formula; symmetry; case; lab value; functional; remark; result
BiSbS3; R3m; -; -; HSE06+D3(BJ)-ATM; -; calculated VBM–CBM gap 0.83 eV
magnesium zinc cadmium oxide Mg3Zn2CdO6; Pm, no. 6; -; -; DFT-r2SCAN; -; conduction-band effective mass 0.28 m₀
ordered Ge0.2Si0.8; Cm, no. 8; aluminum-on-silicon substitution (site 6 of 8), 1 in 24; Ge0.2Si0.8 (alloy, amorphous): optical gap 1.62 eV (film, hydrogenated (a-Si1-xGex:H), glow discharge); DFT-PBE; -; "calculated largest E_g near the Fermi energy 0.579 eV; calculated ε(lowest unoccupied) − ε(highest occupied) 0.000 eV"
CaMgH4; P21/m; (001) surface, 12.0 Å film; -; HSE06@PBE; -; electron affinity 1.62 eV
titanium nickel silicide TiNiSi2; P4/mmm, no. 123; neutral nickel vacancy, 32-atom cell, from the pure elements; -; DFT-r2SCAN; doubtful: it includes the strain energy of another functional's geometry; ΔE_f 0.83 eV
BiScSe2Te; R3m, no. 160; 2D slab, 2 layers; -; optB88-vdW; doubtful; electron affinity 5.95 eV
Ca3Ag3AsP2; P-6, no. 174; -; -; DFT-r2SCAN; doubtful: it includes the strain energy of another functional's geometry; E_form -0.87 eV/atom
SnGe3Si8; P3m1, no. 156; phosphorus-on-silicon substitution (site 4 of 8), 1 in 24; -; revPBE; -; calculated ε(lowest unoccupied) − ε(highest occupied) 0.000 eV
CoSbS; P213; (001) surface, 8.8 Å film; -; revPBE; -; ionization energy 4.44 eV
Hf5Ga3 intermetallic; P6_3/mcm, no. 193; neutral gallium self-interstitial, 32-atom cell; -; DFT-PBEsol; -; displacement d_max of the most displaced host atom 0.257 Å
nickel germanide Ni2Ge; P6_3/mmc, no. 194; (10-10) surface, 3.4 Å film; -; DFT-PBEsol; -; "average distance from each atom to its closest neighbor 2.329 Å; distance between the top and bottom atomic planes of the slab 2.297 Å; min. internuclear distance 2.241 Å"
ordered In0.75Ga0.25S; Cm, no. 8; 2D slab, 2 layers; -; PBE+D3(BJ); -; "average distance from each atom to its closest neighbor 2.459 Å; out-of-plane distance between the outermost atoms 13.16 Å; average layer-to-layer distance 7.988 Å"
AuCu2Sn3 intermetallic; P-1, no. 2; neutral nitrogen in an interstitial position, 24-atom cell; -; DFT-r2SCAN; -; D(E) averaged from about 0.4 eV below to about 0.4 eV above E_F 0.329 states/eV per atom
CoCu3 intermetallic; Pm-3m, no. 221; -; -; MACE-MPA-0 (machine-learned potential); -; volume per atom 11.7 Å³ per atom
Ag3Pd; Pm-3m; (111) surface, 4.7 Å film; -; RPBE; doubtful: it includes the strain energy of another functional's geometry; E_surf 0.83 J m⁻²
Ir2Co; Immm; (100) surface, 4.0 Å film; -; DFT-PBEsol; -; work function 4.88 eV
Cr3AlO4Cl4; Amm2, no. 38; -; -; DFT (LDA); -; conduction-band effective mass 1.41 m₀
FeNi2 intermetallic; P2/m, no. 10; -; -; PET-OMat-S (machine-learned potential); -; bulk modulus K 166 GPa
lanthanum bismuth aluminum oxide LaBiAl2O6; R3, no. 146; -; -; PBE+D3; -; hole conductivity effective mass (directional harmonic mean) 2.043 m₀
Si2P2S(010) surface; Cmc2_1, no. 36; 6.3 Å film; -; DFT-PBEsol; -; electron affinity 4.23 eV
rock-salt TiN(110) surface; -; 5.9 Å film; TiN (Fm-3m): work function 4.7 eV; DFT-PBEsol; -; work function 3.36 eV
Sc3B5As4P4; Pm, no. 6; -; -; DFT-PBEsol; doubtful: the cell and its end members may not have kept one structure; mixing energy relative to Sc3B5As8 and Sc3B5P8 in the Pm structure -11.87 meV per atom
GaAl2Bi3 intermetallic; Imm2, no. 44; (010) surface, 6.7 Å film; -; DFT-r2SCAN; -; "average distance from each atom to its closest neighbor 2.753 Å; distance between the top and bottom atomic planes of the slab 5.057 Å; min. internuclear distance 2.742 Å"
PtNiAl3 intermetallic; Cm, no. 8; neutral nitrogen in an interstitial position, under -0.5% of biaxial strain in the (11-20) plane, 30-atom cell, from the pure elements; -; DFT-PBEsol; -; ΔE_f 0.29 eV
BiOBr; -; 2D slab; -; HSE06@PBE; -; electron affinity 4.43 eV
ordered BeCd0.5Zn0.5Te0.5Se1.5; Cm, no. 8; -; -; DFT-PBEsol; -; conduction-band effective mass 0.16 m₀
ordered NaZn0.5Hg0.5H3; Fm-3m, no. 225; -; -; DFT-PBEsol; -; E_form 0.04 eV/atom
Janus SnSSe; P3m1; sheet, 4 layers; SnSSe (alloy, P-3m1): band gap 1.59 eV (nanostructure, diffuse reflectance); optB88-vdW; -; calculated VBM–CBM gap 0.41 eV
ReFe3; P63/mmc; -; -; DFT-PBEsol; -; E_form -0.10 eV/atom
theta-Al2Cu; I4/mcm; Ni substituting for Cu, 1 in 8; -; MACE-MPA-0 (machine-learned potential); -; energy of substitution -1.10 eV
Al2NP(11-20) surface; P3m1, no. 156; 3.5 Å film; -; HSEsol; -; ionization energy 6.38 eV
niobium molybdenum boride NbMoB4; Immm, no. 71; -; -; rSCAN; -; D(E) averaged from about 0.4 eV below to about 0.4 eV above E_F 0.359 states/eV per atom